First-principles data

compound	symmetry	system	functional	remark	result	experiment
CaFeSi₄O₁₀	P4/ncc	-	Boltzmann equation in r2SCAN+U	-	share of the lattice thermal conductivity that is tunnelling between modes at 300 K by the Boltzmann equation in r2SCAN+U 49.62 %; mean width of the phonons, as a share of their frequency, at 300 K by the Boltzmann equation in r2SCAN+U 6.42 %	-
La5Pb3C	P63/mcm	-	DFT-r2SCAN	-	formation energy -0.70 eV/atom	-
Sc₂CoGe₂	C2/m	-	r2SCAN, from the optical spectrum	-	plasma energy of the free electrons 1.82 eV	-
K₂HgSnSe₄	I-42m	(100) facet	DFT-r2SCAN	-	surface energy 0.22 J/m2	-
monoclinic BaIrO₃	C2/m	-	DFT-r2SCAN	the magnetic order is undecided	largest atomic moment 0.30 μB; magnetisation 0.00 T; size of the spin polarisation at Fermi level 0.00 %; lead of parallel spins over the best other order -1 meV per magnetic atom	net moment 0.006 μB/atom (a weak ferromagnet's, saturated only at 20 T, at 5 K)
Bi2Ta3S6	P63/mcm	-	DFT-r2SCAN	-	volume 22.7 Å³/atom	-
ErZnAl	P6₃/mmc	(10-12) facet	DFT-r2SCAN	-	surface energy 1.18 J/m2	-
AcN	Fm-3m	(100) facet	DFT-r2SCAN	-	ionization potential 2.63 eV	-
M-type LuTaO₄	-	-	DFT-HSE06	-	volume 11.9 Å³/atom	LuTaO4 (P2/c): volume 11.92 Å³/atom (diffraction)
Hf₂ZrIrN	Cmcm	-	Ziman's formula (on r2SCAN's electron-phonon coupling, with PBEsol's spin-orbit correction)	-	rise of the phonon-limited resistivity with temperature at 300 K in r2SCAN, with any correction for spin-orbit coupling 0.368 % per K	-
Ca3YPd4	P4/mmm	-	DFT-r2SCAN	-	shear modulus 28 GPa; Young's modulus 74 GPa	-
BaDy₂O₄	Pnma	-	PBE0, of the electrons alone, at long wavelengths	-	birefringence 0.029; refractive index 1.959	-
defect chalcopyrite HgIn₂Se₄	-	-	derived from perturbation theory for the dielectric response (r2SCAN)	-	largest principal refractive index 2.79; mean Born charge of In 2.86 e	-
BaLa₅Bi₆	C2/m	-	Meep, on r2SCAN	-	contrast of the mask's dense lines 92.4 %; mask's difference in best focus between two pitches 12.1 nm	-
Ba₄P₂O	Cmce	-	DFT-HSE06	-	computed band gap 1.59 eV	-
CaTi2N3	P-3m1	spin-orbit: if heavy	anisotropic Eliashberg theory in r2SCAN	-	superconducting temperature by anisotropic Eliashberg theory in r2SCAN, with any correction for spin-orbit coupling 11.4 K	-